- intermetallic CoPt2Ni (Pmm2), (110) face, 4.3-Å-thick slab: GGA-PBEsol work function Φ 5.5 eV
- intermetallic LaAl4 (I4/mmm), neutral V_Al defect (5-fold site), 25-atom supercell: LDA D(E) averaged from about 0.4 eV below to about 0.4 eV above E_F 0.469 states/eV per atom
- A15 V3Pd, Ag_Pd defect, 1 out of 8: v2-sregTM D(E) averaged from about 0.4 eV below to about 0.4 eV above E_F 1.328 states/eV per atom
- intermetallic ZrRuPdGa (I-4m2): HISS D(E) averaged from about 0.4 eV below to about 0.4 eV above E_F 0.222 states/eV per atom
- titanium molybdenum ruthenium nitride TiMo2RuN4 (P-3m1), F_N defect (next to 3 Mo and 3 Ru), 1 out of 16: SG4 D(E) averaged from about 0.4 eV below to about 0.4 eV above E_F 0.542 states/eV per atom
- YNi4As2 (P42/mnm), (001) surface, 3.7 Å film: SOGGA work function Φ 4.1 eV
- intermetallic NiCu2Al2, (0001) surface slab, approximately 10 Å thick, indexed in the ordered unit cell, with Mg on the outermost Al sites: WC magnetization M 0.0 μ_B/atom
- manganese iron cobalt germanide Mn3FeCoGe3 (P6_322): GGA-PBEsol magnetization M 1.3 μ_B/atom
- hafnium tantalum platinum silicide HfTa3Pt4Si4 (Pm): r²SCAN crystallographic density D_x 14.62 g/cm³, mean distance to the closest neighbouring atom 2.492 angstrom, unit-cell edge length a 6.461 angstrom, b 3.830 angstrom, c lattice constant 7.407 angstrom, β (conventional cell) 90.23 deg
- K2CdCl4 (C2/m), (100) surface, 17.2 Å film: HSE calculated VBM–CBM gap 5.0 eV
- cadmium zinc sulfide Cd3Zn4S7 (Cm): MS1 calculated largest energy gap near the Fermi level 2.016 eV, calculated gap between the highest occupied and lowest unoccupied levels 2.016 eV
- rubidium silver bismuth chloride (I4/m), S_Cl defect (4-fold site), 1 out of 18: r²SCAN+D4 calculated largest energy gap near the Fermi level 2.121 eV, calculated gap between the highest occupied and lowest unoccupied levels 0.000 eV
- lithium permanganate (Cmcm), Cr_Mn defect, 16.7% Cr doping: PBEsol+U net spin magnetization integrated over the cell 1 μB, maximum local spin moment 0.453 μB
- intermetallic FeCu2Al4 (R-3m): PBEsol+DMFT largest paramagnetic-state d-shell local moment at long times 0.394 μB, largest instantaneous d-shell magnetic moment 1.661 μB, quasiparticle mass enhancement 1.363
- intermetallic TaNbMoCr (F-43m): MS-PBEl D(E) averaged from about 0.4 eV below to about 0.4 eV above E_F 0.904 states/eV per atom
- intermetallic YRuRhSn (F-43m), (110) face, 9.2-Å-thick slab: LDA (remark: doubtful: it includes the strain energy of another functional's geometry) surface formation energy 1.8 J m⁻²
- Ca2MgAg3Al4 (P-4m2), neutral Ag vacancy (5-fold site), 30-atom cell, from the pure elements: PET-MAD-S 1.6 (machine-learned potential) E_f 1.3 eV
- lanthanum platinum iodide LaPtI (P-3m1), two-dimensional structure, 2-layer: rVV10 conduction band minimum below the vacuum level 4.1 eV
- Ag2HgSiS4 (I-42m): GGA-PBEsol average volume per atom 22 A^3/atom
- ordered Mg0.25Zn0.75O (Pmc2_1), S_O defect (site 3 of 4), 1 out of 16: mBEEF calculated largest energy gap near the Fermi level 1.727 eV, calculated gap between the highest occupied and lowest unoccupied levels 1.727 eV; vs lab value: Mg0.25Zn0.75O (alloy, P63mc): band gap 3.83 eV (film, optical absorption)
- K2MnGeF6 (R-3), (10-10) surface, 3.5 Å film: r²SCAN ionization potential (IP) 4.9 eV
- Co4Pd5Ni4 (I4/m): optPBE-vdW magnetization M 0.9 μ_B/atom
- intermetallic Y3PtIn3Sn2 (P-62m): HSE12s D(E) averaged from about 0.2 eV below to about 0.2 eV above E_F 0.496 states/eV per atom
- aluminum vanadate (C2/m), (001) face, 18.1-Å-thick slab: r²SCAN ionization potential (IP) 7.4 eV